First-principles data

- ZrTe (zirconium telluride) in P-6m2, +1.5% uniaxial strain along [11-20], other dimensions held: WC density of states within about 0.2 eV of the Fermi level 0.175 states/eV per atom, mean Fermi velocity 2.525 10⁵ m/s, energy relative to the unstrained cell 2.202 meV/atom, uniaxial stress, positive in tension 1.982 GPa
- LiO in P-62m, +3% uniaxial strain along [1-100]: PET-OMAD-S (machine-learned potential) volume 8.3 Å³/atom; vs experiment: unstrained LiO (P63/mmc): volume = 8.37 Å³/atom (diffraction)
- LaAg2InO4 in P-3m1: GGA-PBEsol mean electron mass 0.37 m_e
- ClF in P2<sub>1</sub>/c, at 6 GPa: HSE06+D3 theoretical smallest direct gap 3.744 eV
- Mg<sub>2</sub>AsN<sub>3</sub> in Cmc2<sub>1</sub>: HSE06+BSE refractive index at 589 nm with excitons 2.268
- Rb2Na2ZrS3Se in P1: GGA-PBEsol lowest optical phonon at the zone centre (negative if imaginary) 43.15 cm⁻¹, mean electronic relative permittivity 3.170, long-wavelength refractive index (mean over directions) 1.780
- γ-WO<sub>3</sub>, +3% uniaxial strain along [010]: r²SCAN (remark: doubtful: the cells may differ in a second way, such as a distortion that only some of them made, so their differences needn't come from the stated change) lowest optical phonon at the zone centre (negative if imaginary) 38.19 cm⁻¹
- rhombohedral WS<sub>2</sub>, +1.2% uniaxial strain along [1-100]: r2SCAN+rVV10 theoretical band gap 1.15 eV; vs experiment: unstrained WS2 (3R, R3m): optical gap = 2.07 eV
- HgBe<sub>2</sub>S<sub>2</sub>Se in R3m: HSE energy of formation -0.66 eV/atom
- intermetallic SrIrCuZn in R3m, -1% uniaxial strain along [1-100]: HSE (remark: without LO-TO splitting) top optical phonon 237 cm-1
- Rb<sub>2</sub>PbF<sub>2</sub>Cl<sub>2</sub> in I4/mmm: r²SCAN volume 27.7 Å³/atom
- intermetallic V<sub>8</sub>MoWAl<sub>2</sub> in I4/mmm: HSE theoretical band gap 0.00 eV